Computed values

MS1 predicts that Ag substituting for Si in Lu2Si2O7 (space group C2/m) (1 in 6) has a calculated largest energy gap near the Fermi level of 3.170 eV and a calculated HOMO-LUMO energy gap ΔEHL of 0.859 eV. Measurements on undoped Lu2Si2O7 (C2/m) find an optical gap of 7.15 eV (10 K, exciton peak in synchrotron VUV luminescence excitation).
DFT (r2SCAN) predicts that the (112̄0) surface plane of PdCo₅Fe (space group R3m, No. 160) (5.1 Å thick film) (remark: doubtful: it includes the strain energy of another functional's geometry) has a surface energy per unit area of 2.1 J m⁻².
r2SCAN+SOC predicts that ZnAuHf₄C₂ (space group P6̄m2, No. 187) has a calculated VBM–CBM gap of 0.0 eV.
DFT (r2SCAN) predicts that epsilon-FeSi (space group P213) has a calculated largest energy gap near the Fermi level of 0.335 eV and a calculated HOMO-LUMO energy gap ΔEHL of 0.335 eV. Measurements on it find a band gap of 0.07 eV (cubic B20, single crystal, infrared reflectivity).